HSE gives HfTiV2O8 (Imm2) (+1.6% biaxial strain in the (001) plane, other dimensions held) a magnetic moment of 0.17 Bohr magnetons per atom.
Experiment gives unstrained MnAlGe (P4/nmm) a volume of 15.15 Å³/atom (diffraction). PET-OMat-S (machine-learned potential) gives Cu2Sb-type manganese aluminum germanide (No. 129) (uniaxial strain ∥ [001]: -1%) a volume per atom of 14.8 Å³ per atom.
GGA-PBE predicts that Al4 As1 Sb3 (No. 115) has a CBM effective mass of 0.11 mₑ.
GGA-PBEsol gives BaCaTi2O6 (P4/mmm) (+0.75% biaxial strain in the (001) plane) a cell parameter a of 3.947 angstrom, a length of lattice vector c of 7.781 angstrom, a theoretical density of 5.056 g/cm3, a mean nearest-neighbour distance of 2.104 angstrom, a shortest Ti nearest-neighbour distance of 1.885 angstrom and a maximum distance from Ti to its first-shell neighbors of 2.006 angstrom.
HSE06@PBE predicts that a two-dimensional (2D) nanosheet of Cl2 Hf1 N2 Zr1 has a calculated bandgap of 3.38 eV.
PW91 predicts that a two-dimensional (2D) nanosheet of In1 Sb1 Te3 (in-plane ε_xx = ε_yy = +1.5%) has a calculated smallest direct gap of 1.027 eV.
LAK predicts that NiCoS2 (P-3m1) has an electronic density of states near the Fermi level (within about 0.2 eV) of 0.657 states/eV per atom and an avg. Fermi velocity v_F of 3.295 10⁵ m/s.
MACE-MPA-0+D3(BJ) (machine-learned potential) predicts that CuPt-ordered InGaSb2 has a transverse elastic wave velocity in the polycrystal of 1.910 km/s and an elastic Debye temperature θ_D of 201.0 K.
PET-MAD-S 1.6 (machine-learned potential) predicts that Cd6 S2 Se1 Te3 (No. 8) has a lowest zone-center optical phonon frequency (negative if imaginary) of 26.81 cm-1.
DFT-LDA predicts that Co1 Ni1 Ru1 Si6 (No. 44) has an electronic density of states near the Fermi level (within about 0.2 eV) of 0.361 states/eV per atom.
As measured, GeS (orthorhombic layered, Pnma) has a hole mass of 1.59 m_e (along b, 77 K, ARPES). GGA-PBE predicts that germanium monosulfide (GeS) (No. 160) has a hole effective mass (harmonic mean over directions) of 0.227 mₑ, a Hill-averaged shear modulus G_H of 27.87 GPa, a Young's modulus (Voigt–Reuss–Hill average) of 67.29 GPa, an elastic tensor component C11 of 105.5 GPa and an elastic tensor component C12 of 28.10 GPa.
PBEsol+D3(BJ) predicts that wurtzite ZnS (P63mc) (-1% biaxial strain in the (0001) plane) has a ΔE vs. the undeformed cell of 2.280 meV/atom and a direction-averaged in-plane stress σ_ip (positive for tension) of -1.677 GPa.
When ZrC (cubic, Fm-3m) is measured, the density is 6.73 g/cm³ (293 K). GGA-PBEsol gives zirconium carbide (ZrC) (No. 194) a theoretical density of 5.718 g/cm3, a mean nearest-neighbour distance of 2.223 angstrom, a cell parameter a of 3.850 angstrom, a length of lattice vector c of 4.671 angstrom and an average of the 4 shortest interatomic distances from the Zr site of 2.251 angstrom.
HSE03 predicts that In1 N5 Sc4 (No. 87) has a calculated smallest direct gap of 2.384 eV.
GGA-PBEsol predicts that double perovskite Ba2CaTeO6 (at a pressure of 6 GPa) has a static relative permittivity of 15.6.
GGA-PBE predicts that C1 N1 Zr2 (No. 123) ((100) biaxial strain, ε_∥ = +3%, ε_⊥ = 0) has an electronic density of states near the Fermi level (within about 0.2 eV) of 0.271 states/eV per atom, an avg. Fermi velocity v_F of 7.708 10⁵ m/s, a ΔE vs. the undeformed cell of 38.84 meV/atom and a direction-averaged in-plane stress σ_ip (positive for tension) of 15.24 GPa.
PBE0@PBE gives InAlO3 (Cm) (-3% biaxial strain in the (001) plane) a calculated smallest direct gap of 4.260 eV.
r²SCAN predicts that TiNb3O8 (Immm) has a theoretical density of 5.493 g/cm3, a mean nearest-neighbour distance of 1.978 angstrom, a cell parameter a of 5.941 angstrom, a b of 6.728 angstrom, a length of lattice vector c of 6.876 angstrom and an average of the 6 shortest interatomic distances from the Ti site of 1.970 angstrom.
In experiments on unstrained SnS2 (4-layer polytype, P63mc), the band gap is 2.22 eV (optical absorption). HSE gives 4H-SnS2 (P63mc) (+1.6% biaxial strain in the (0001) plane, other dimensions held) a calculated bandgap of 1.88 eV.
GGA-PBE predicts that Co4 Dy11 Ge5 Sn1 (No. 8) has a cell parameter a of 17.84 angstrom, a b of 4.138 angstrom, a length of lattice vector c of 13.57 angstrom and a conventional-cell β of 106.1 deg.
GGA-PBE predicts that a two-dimensional (2D) nanosheet of Pt1 Se4 Sn1 has an electron affinity of 4.49 eV.
rigid-ion Morse (force field) predicts that ZnSnO3 (R-3) (on the lattice of ZnGeO3) has a Hill-averaged shear modulus G_H of 108.5 GPa, a Young's modulus (Voigt–Reuss–Hill average) of 292.8 GPa, an elastic tensor component C11 of 477.6 GPa, an elastic tensor component C12 of 280.7 GPa, an elastic tensor component C13 of 244.2 GPa and an elastic tensor component C33 of 439.6 GPa.
PBE+U predicts that Eu3Nd2Sb3 (P63/mcm) has a cell parameter a of 9.440 angstrom and a length of lattice vector c of 6.889 angstrom.
r²SCAN gives Cs1 F12 Rb3 V2 (No. 115) a maximum local spin moment of 0.960 μB.
vdW-DF2 gives C1 Ge1 Sn2 (No. 115) a bulk elastic modulus of 44 GPa.
In the lab, BeTe (F-43m) shows a bulk modulus of 66.8 GPa. SevenNet-0 (machine-learned potential) predicts that beryllium telluride (BeTe) (No. 216) has a bulk elastic modulus of 57 GPa.
PET-OMAD-S (machine-learned potential) predicts that Mo1 Ta3 (No. 123) ((001) in-plane biaxial strain of -2.25%) has a ΔE vs. the undeformed cell of 11.18 meV/atom and a direction-averaged in-plane stress σ_ip (positive for tension) of -5.209 GPa.
PET-OMAD-S+D3(BJ) (machine-learned potential) gives In1 Sb1 Se2 Te1 (No. 160) an elastic tensor component C44 of 18.90 GPa and a ν_VRH of 0.349.
MACE-MPA-0 (machine-learned potential) predicts that Na1 O6 Sn2 Sr1 (No. 65) has a volume per atom of 13.5 Å³ per atom.
rSCAN predicts that Cs3CoBr5 (I4/mcm) (spins alternating (101) planes) has a magnetic moment of 0.00 Bohr magnetons per atom.
HSE06@PBE predicts that a two-dimensional (2D) nanosheet of Ca1 O2 Sn1 has an electron affinity of 1.82 eV.
HSE predicts that Ag1 Cs1 O1 (No. 139) ((001) in-plane biaxial strain of -2%) has a calculated smallest direct gap of 2.842 eV.